Simulation summary

compound & symmetry & case & functional & remark & result & measured \\
\hline
HfVPt2Se8 & P2/m & collinear AFM, moments changing sign from one (010) plane to the next & HSE06+D3(BJ) & - & density of states within about 0.4 eV of the Fermi level 0.289 states/eV per atom; largest spin moment on one atom 1.854 μB & - \\
NiPdAu7 & P-31m & - & vdW-DF-cx & - & density of states within about 0.4 eV of the Fermi level 0.581 states/eV per atom & - \\
Pb3SnZn2Te6 & P3m1 & - & OFR2 & - & density of states within about 0.4 eV of the Fermi level 0.189 states/eV per atom & - \\
Sr3Cr2C8 & R-3m & - & DFT-PBEsol & doubtful: the average over energy may be far from the value at the Fermi level itself, and can even change the other way & density of states within about 0.4 eV of the Fermi level 0.530 states/eV per atom & - \\
hexagonal Mn5Ge3 & P63/mcm & biaxial ε∥ = +2.4%, (0001) plane & TM & - & density of states within about 0.4 eV of the Fermi level 0.574 states/eV per atom; spin polarisation near the Fermi level -16.97 %; largest spin moment on one atom 3.185 μB & unstrained Mn5Ge3 (hexagonal D8_8 (Mn5Si3 type), P63/mcm): ordered moment = 2.82 μB (single crystal, for Mn, 2 K, isothermal dc magnetization) \\
TaMoCN & P3m1 & biaxial ε∥ = -0.5%, (0001) plane & DFT-PBEsol & - & density of states within about 0.4 eV of the Fermi level 0.380 states/eV per atom; energy relative to the unstrained cell 1.266 meV/atom; mean in-plane stress, positive in tension -3.737 GPa & - \\
Ni2GaSnAl & Cm & - & mBEEF & - & density of states within about 0.4 eV of the Fermi level 0.245 states/eV per atom & - \\
MnCu2Sn & I4/mmm & - & DFT-PBEsol & not the ground state & density of states within about 0.4 eV of the Fermi level 0.469 states/eV per atom; largest spin moment on one atom 3.358 μB; magnetocrystalline anisotropy (positive for an easy axis) 0.056 meV/atom; magnetocrystalline anisotropy per volume (positive for an easy axis) 0.625 MJ/m³; orbital moment of the most magnetic element 0.025 μB & MnCu2Sn (Heusler, Fm-3m): ordered moment = 4.1 μB (for Mn) \\
Rh5CuAl6 & Cmmm & - & DFT-HSE06 & - & density of states within about 0.4 eV of the Fermi level 0.267 states/eV per atom & - \\
TiNb3O8 & P-3m1 & - & r2SCAN+D3(BJ) & - & density of states within about 0.4 eV of the Fermi level 0.420 states/eV per atom; spin polarisation near the Fermi level 84.68 %; largest spin moment on one atom 0.643 μB & - \\
FePtPd2 & P3m1 & ++−− spin pattern & optB86b-vdW & - & density of states within about 0.4 eV of the Fermi level 1.160 states/eV per atom; largest spin moment on one atom 2.852 μB; energy relative to the parallel start 169.8 meV per Fe atom & - \\
LiSmS2 & R-3m & - & DFT-PBEsol & - & density of states within about 0.4 eV of the Fermi level 1.851 states/eV per atom; spin polarisation near the Fermi level 99.56 %; largest spin moment on one atom 5.215 μB & - \\
CrPt & P4/mmm & - & DFT (LDA) & - & density of states within about 0.4 eV of the Fermi level 1.012 states/eV per atom; largest spin moment on one atom 1.587 μB; magnetocrystalline anisotropy (positive for an easy axis) 0.065 meV/atom; magnetocrystalline anisotropy per volume (positive for an easy axis) 0.778 MJ/m³; orbital moment of the most magnetic element 0.014 μB & CrPt (CuAuI type, P4/mmm): ordered moment = 2.24 μB (for Cr, 300 K, atomically ordered) \\
Cr3FeCo4 & Pmm2 & - & SG4 & - & density of states within about 0.4 eV of the Fermi level 1.082 states/eV per atom & - \\
TiCu6Al5 & Cmmm & - & SG4 & - & density of states within about 0.4 eV of the Fermi level 0.435 states/eV per atom & - \\
Yb4SiSe3 & Fmmm & - & HSE12s & - & density of states within about 0.4 eV of the Fermi level 0.570 states/eV per atom & - \\